Benchmark for tetragonal Rb2KScF6

Lattice constant c: calculated: r2SCAN 9.163 Å | lab: 9.016 Å (240 K, diffraction)
Lattice constant a: calculated: r2SCAN 6.297 Å | lab: 6.366 Å (240 K, diffraction)
Highest zone-center phonon (calculated without LO-TO splitting): calculated: r2SCAN 507 cm⁻¹ | lab: 506 cm⁻¹ (Raman scattering)
Volume: calculated: SevenNet-l3i5 (machine-learned potential) 19.1 Å³/atom; PBEsol 17.99 Å³/atom; LDA 16.66 Å³/atom; r2SCAN 18.15 Å³/atom; PBE 19.15 Å³/atom | lab: 18.27 Å³/atom (240 K, diffraction)